Computed values

BaMoS3 (space group P63/mmc), +0.8% biaxial strain in the (11-20) plane | DFT-PBEsol | relative change in the (11-20) interplanar spacing: -0.537 %
rutile TiO2 | PBE+D3(BJ) | ΔE_f: -3.05 eV/atom [expt.: formation enthalpy -226 kcal/mol (rutile, 298 K)]
rutile VO2, (001) plane strained biaxially by +1%, remaining dimensions unchanged | DFT (r2SCAN) (remark: doubtful) | mean density of states in a window of roughly ±0.2 eV centred on E_F: 0.860 states/eV per atom | strain energy per atom: 3.133 meV/atom | half-trace of the in-plane stress tensor (compression negative): 5.618 GPa
Rb2PdBr4 (space group P4/mmm, #123) | DFT-PBEsol | average electron effective mass: 0.84 m_e
BN (space group P63/mmc, #194), initially NiAs-type | DFT (LDA) | theoretical minimum direct energy gap: 5.116 eV [expt.: BN (hexagonal layered, P63/mmc): smallest direct gap 6.36 eV (film, 300 K, photocurrent excitation spectroscopy)]
Si3Ge2Sn (space group P3m1), +3.6% biaxial strain in the (0001) plane | LAK | theoretical bandgap: 0.19 eV
W5Mo2 (space group I4/mmm, #139), (001) plane strained biaxially by +2.4%, remaining dimensions unchanged | EAM (force field) | strain energy per atom: 37.87 meV/atom | half-trace of the in-plane stress tensor (compression negative): 15.14 GPa
NaLiMn2S4 (space group Pm) | DFT-PBE | a-axis lattice constant: 6.609 Å | unit-cell edge length b: 3.887 Å | cell length c: 6.799 Å | density ρ: 2.548 g/cc | mean NN distance: 2.304 Å | lattice angle β of the conventional cell: 90.77 deg
HgZnSSe (space group P3m1), -1.5% biaxial strain in the (0001) plane | DFT-PBE | a-axis lattice constant: 4.058 Å | cell length c: 27.73 Å | density ρ: 6.333 g/cc | mean NN distance: 2.472 Å | minimum distance from Zn to its nearest neighbors: 2.340 Å | largest Zn–ligand distance in the first coordination shell: 2.493 Å
Hf3SnO8 (space group Amm2, #38) | DFT-PBE | mean atomic volume: 11.6 A^3/atom
Ca3TaCAs2 (space group P-6m2, #187) | optB88-vdW | mean density of states in a window of roughly ±0.2 eV centred on E_F: 0.551 states/eV per atom
Mn2AlO4 (space group Imma, #74), (001)-plane biaxial strain: +0.5% | CHGNet 0.3.0 (machine-learned potential) | strain energy per atom: 0.201 meV/atom | half-trace of the in-plane stress tensor (compression negative): 0.593 GPa